Computed values

Within PBEsol, Ta4MoC5 [R-3m] ((10-10) in-plane biaxial strain of +1.5%, no out-of-plane cell relaxation) is found to have a mean distance to the closest neighbouring atom of 2.216 Å, a minimum first-shell distance around Ta of 2.213 Å and a distance from Ta to its farthest first-shell neighbor of 2.250 Å.
Au3Ag3Sn2 [P4mm] (external pressure of 10 GPa) was studied in PET-OMat-S (machine-learned potential), where its average volume per atom equals 18.1 Å³ per atom.
Within PET-MAD-S 1.6 (machine-learned potential), Au2CuAl [I-4m2] (remark: without LO-TO splitting) is found to have a highest phonon wavenumber at q = 0 (without LO–TO splitting) of 217 cm⁻¹.
NbW3Se8 [Pm] was studied in r²SCAN, where its DOS near E_F (about ±0.4 eV) equals 0.334 states/eV per atom.
rock-salt chromium nitride (uniaxially strained by -3% along [111]) was studied in PBE (remark: not the ground state), where its average volume per atom equals 8.8 Å³ per atom. Experiment gives unstrained CrN (Fm-3m) a volume of 8.92 Å³/atom (diffraction).
SiSb2 [Pa-3] was studied in PBE+D3 (remark: without LO-TO splitting), where its highest phonon wavenumber at q = 0 (without LO–TO splitting) equals 243 cm⁻¹.
Within r²SCAN, B4P2AsSb [Pmm2] (+2% uniaxial strain along [001]) is found to have an average volume per atom of 13.8 Å³ per atom.
Within WC, Fe4CoNi2 [R-3m] is found to have a net magnetization of 1.97 μB per atom.